DFT results

compound  symmetry  system  method  remark  result  experiment
trigonal Nb2Re2S5Te3  P3m1  -  r2SCAN+D3(BJ)  -  ΔEf -0.62 eV/atom  -
Cd6SSe2Te3  C2/m  -  PBEsol  -  ΔEf -0.35 eV/atom  -
trigonal Ga2Al4As3Bi3  P3m1  -  r2SCAN+D3(BJ)  -  cell volume per atom 27.1 A^3/atom  -
orthorhombic Cr4PtPdNi2  Cmmm  at a pressure of 10 GPa  PBEsol  -  D(E) averaged from about 0.2 eV below to about 0.2 eV above EF 1.145 states/eV per atom; G_VRH 136.5 GPa; E_Hill 355.5 GPa; Voigt-Reuss-Hill Poisson ratio ν_VRH 0.302; longitudinal sound speed in the polycrystalline material 6.530 km s⁻¹; transverse acoustic velocity vT in polycrystalline form 3.476 km s⁻¹  -
monoclinic YScO4  Cm  (001) plane strained biaxially by +1%, remaining dimensions unchanged  HSE06  -  calculated band-gap energy 5.37 eV  -
ThCr2Si2-type BaRu2As2  I4/mmm  -  CHGNet 0.3.0 (machine-learned potential)  -  cell volume per atom 21.9 A^3/atom  -
SrSnO3  Imma  +3.6% uniaxial strain along [010], other dimensions held  r2SCAN  -  total energy per atom referenced to zero strain 13.16 meV atom⁻¹; tension-positive uniaxial stress 8.689 GPa  -
Sc5SbTe4  Immm  -  r2SCAN  -  D(E) averaged from about 0.2 eV below to about 0.2 eV above EF 0.677 states/eV per atom  -
calcite-type InBO3  R-3c  uniaxial strain ∥ [1-100]: -1%  PET-OMat-S (machine-learned potential)  -  cell volume per atom 10.9 A^3/atom  unstrained InBO3 (R-3c): volume = 10.36 Å³/atom (296 K, diffraction)
La4Bi3Te  P2/c  -  MS-PBEl  -  D(E) averaged from about 0.4 eV below to about 0.4 eV above EF 0.343 states/eV per atom  -
trigonal ordered Sn1.25Ge0.75Pb  P3m1  -  MACE-MPA-0 (machine-learned potential)  without LO-TO splitting  maximum zone-center phonon frequency (no LO-TO splitting) 188 cm⁻¹  -
triclinic InSbSe4  P1  -  r2SCAN+D3(BJ)  doubtful: it includes the strain energy of another functional's geometry  ΔEf -0.29 eV/atom  -
tetragonal Fe9Co2Ni  P4/mmm  -  PBEsol  -  D(E) averaged from about 0.4 eV below to about 0.4 eV above EF 0.845 states/eV per atom; spin polarization ratio near the Fermi energy -21.97 %; largest atomic spin magnetic moment 2.556 Bohr magnetons; MCA energy (positive for easy-axis anisotropy) -0.018 meV atom⁻¹; K_MCA (> 0 for an easy axis) -0.260 MJ/m³; orbital part of the moment on the most strongly magnetic element 0.048 Bohr magnetons  -
rhombohedral La2PdCuO6  R-3  (0001) biaxial strain, ε = +2%  LDA  -  D(E) averaged from about 0.2 eV below to about 0.2 eV above EF 0.555 states/eV per atom  -
tetragonal YFe2GeP  I4mm  uniaxial strain ∥ [110]: +2.4%  AM05  -  D(E) averaged from about 0.2 eV below to about 0.2 eV above EF 0.539 states/eV per atom  -
orthorhombic SrBiCuS2Se  Cmcm  lattice fixed to that of SrYCuS2Se  PBEsol  -  me* 0.30 mₑ  -
monoclinic As2Te3  -  +3% shear deformation between [001] and [010]  PET-OMat-S+D3(BJ) (machine-learned potential)  -  total energy per atom referenced to zero strain 3.034 meV atom⁻¹; tangential stress 1.174 GPa  -
cubic CTe2  Pa-3  -  r2SCAN+rVV10  -  mass per unit volume 4.194 g/cm^3; mean nearest-neighbour distance 1.905 Å; a 7.508 Å; d_avg (Te site to first-shell neighbours) 1.905 Å  -
monoclinic LiAs3O8  C2/m  (001) biaxial strain, ε = -3%  HSE06  -  calculated minimum direct band gap 3.629 eV  -
hexagonal ZrCo6P4  P-6m2  -  r2SCAN  -  cell volume per atom 11.3 A^3/atom  -
Rh2Pt2Ni3Al7  P4/mmm  -  MACE-MPA-0 (machine-learned potential)  without LO-TO splitting  maximum zone-center phonon frequency (no LO-TO splitting) 355 cm⁻¹  -
hexagonal ScLiO2  P6_3/mmc  -  HSE06  -  ΔEf -3.02 eV/atom  -
tetragonal SiSSe  I-4m2  -  RPA@r2SCAN  -  relative energy vs. Pmm2 ordering -2.066 meV atom⁻¹  -
orthorhombic Pt6GeSi2  Cmcm  -  SCAN  -  D(E) averaged from about 0.4 eV below to about 0.4 eV above EF 0.257 states/eV per atom  -